## wurtzite aluminum antimonide
GGA-PBE results
transverse sound velocity v_t of the polycrystalline aggregate: 2.627 km/s
Debye temperature derived from elastic moduli: 279.0 K
experiment: AlSb (F-43m): transverse speed of sound = 2.84 km/s; AlSb (zincblende, F-43m): Debye temperature = 295.4 K (from elastic constants, referred to 0 K)

## ZrWN2 (P-6m2), at 7.5 GPa
LAK results
volume per atom: 11.1 Å³/atom

## Cd5O6Zn (Amm2)
r²SCAN results
heat of formation: -1.24 eV per atom

## SiSn (P-3m1)
GGA-PBEsol results
theoretical band gap: 0.00 eV

## ordered Ga0.5Al0.5N (P3m1)
GGA-PBE results
unit-cell parameter a: 3.172 Å
lattice constant c: 5.143 Å
ρ: 4.621 g cm⁻³
average nearest-neighbor distance: 1.922 Å

## ordered Mg0.75Zn0.25O (Pm-3m)
LAK results
remark: doubtful: it includes the strain energy of another functional's geometry
energy per atom referenced to the R-3m structure: 0.32 meV/atom

## AsMnV (P4/nmm), +2.25% biaxial (100) strain at constant perpendicular cell length
GGA-PBEsol results
average nearest-neighbor distance: 2.507 Å
shortest V–X distance (X in the first shell): 2.549 Å
first-shell V bond distance (max.): 2.831 Å

## ScAlN2 (R-3m)
GGA-PBEsol results
wavenumber of the lowest-lying optical phonon at the Brillouin zone centre (negative if imaginary): 217.3 cm⁻¹
ε_∞ (isotropic average): 8.107

## NiPt (P-3m1)
r²SCAN results
remark: doubtful: it includes the strain energy of another functional's geometry
heat of formation: 0.02 eV per atom
experiment: NiPt (P4/mmm): formation enthalpy = -19 kJ/mol (298 K, calorimetry)

## MoS3SeW (Cm), +2.25% shear deformation between [001] and [010]
GFN1-xTB (tight binding) results
remark: doubtful: it relaxed to a cell whose proportions differ from the given one's by over 8%
strain-induced change in total energy: 1.928 meV/atom
shear stress component: 1.560 GPa

## TiSTe, sheet, +1.5% uniaxial strain in its plane, at right angles to a shortest lattice vector
GGA-PBE results
DOS near E_F (about ±0.2 eV): 0.284 states/eV per atom

## 4H-silicon carbide, biaxial ε_∥ = +1.5%, (0001) plane
LDA results
volume per atom: 10.4 Å³/atom
experiment: unstrained SiC (R3m): volume = 10.35 Å³/atom (diffraction)

## Au2CuInSn (P3m1), -1.5% biaxial strain in the (11-20) plane
r²SCAN results
unit-cell parameter a: 4.514 Å
lattice constant c: 5.502 Å
ρ: 11.60 g cm⁻³
average nearest-neighbor distance: 2.705 Å
shortest In–X distance (X in the first shell): 2.730 Å
first-shell In bond distance (max.): 3.288 Å

## Ge4S4SeTe3, 2D slab
GGA-PBEsol results
DOS near E_F (about ±0.2 eV): 0.471 states/eV per atom

## Al2TeSe (R3m)
PET-OMAD-S+D3(BJ) (machine-learned potential) results
elastic stiffness c44: 2.79 GPa
Hill-averaged Poisson ratio: 0.369

## Ga2LiNaSe4 (C2221), +1.5% [010] uniaxial strain, lateral dimensions fixed
LDA results
theoretical band gap: 1.72 eV

## CoRu5 (P-6m2), lattice fixed to that of Ru5Ir
GGA-PBEsol results
average nearest-neighbor distance: 2.627 Å
⟨d⟩ from the Co site to its 12 NNs: 2.647 Å

## Nd2O2Sb (I4/mmm), biaxial ε_∥ = -1%, (110) plane
GGA-PBE results
spin polarisation of the electronic states near the Fermi level: 91.12 %
highest spin moment of any atom: 2.888 Bohr magnetons
mean in-plane stress σ_∥ (positive = tensile): -1.160 GPa

## ordered Sc0.75Al0.25N (P21/m), biaxial ε_∥ = -3.6%, (001) plane
r²SCAN results
strain-induced change in total energy: 50.55 meV/atom
mean in-plane stress σ_∥ (positive = tensile): -21.95 GPa

## CoAs2P2 (P21/c)
GGA-PBE results
highest spin moment of any atom: 0.000 Bohr magnetons

## ordered CuSe0.5Te0.5 (P-6m2), +1.6% [0001] uniaxial strain, lateral dimensions fixed
GGA-PBEsol results
DOS near E_F (about ±0.2 eV): 0.554 states/eV per atom
Fermi-surface average of v_F: 6.690 10⁵ m/s
strain-induced change in total energy: 1.659 meV/atom
uniaxial stress (tension positive): 1.850 GPa

## Hf3SiO8 (Cmmm), Pmmn order
r²SCAN results
heat of formation: -3.54 eV per atom

## KNaPbN2 (P-4m2), -0.75% uniaxial strain along [110]
GGA-PBE results
strain-induced change in total energy: 0.451 meV/atom
uniaxial stress (tension positive): -0.729 GPa

## antiperovskite CGaMn3
LDA results
magnetic moment: 0.72 μB/atom
experiment: saturation moment per atom = 0.852 μB (cubic perovskite, ferromagnetic cubic phase)

## Al2CoRh (C2/m)
GGA-PBEsol results
remark: not the ground state
⟨d⟩ from the Co site to its 12 NNs: 2.629 Å

## InAg3O2 (R-3m)
MACE-MPA-0 (machine-learned potential) results
heat of formation: -0.29 eV per atom

## Ba2O6RuTi (P4/mmm), lattice fixed to that of Sr2TiRuO6
r2SCAN+rVV10 results
theoretical band gap: 0.00 eV

## ZnCdBi4O12 (Pm), -0.8% biaxial strain in the (100) plane
GGA-PBE results
volume per atom: 14.4 Å³/atom

## GeLi8O8Si (Amm2), uniaxial [010] strain of +1.6%
PET-OMAD-S (machine-learned potential) results
volume per atom: 9.3 Å³/atom

## C2NbY (R-3m)
GGA-PBEsol results
volume per atom: 12.9 Å³/atom

## ZnWO4 (P2/c), +1% biaxial strain in the (100) plane
PBE0@PBE results
theoretical E_g (direct): 5.337 eV

## O8SiSnZr2 (Pmmm)
SevenNet-0 (machine-learned potential) results
VRH shear modulus G: 86.40 GPa
Young's modulus (Voigt–Reuss–Hill average): 227.9 GPa
Hill-averaged Poisson ratio: 0.319
polycrystalline longitudinal elastic wave velocity v_l: 7.792 km/s
transverse sound velocity v_t of the polycrystalline aggregate: 4.019 km/s
Debye temperature derived from elastic moduli: 588.0 K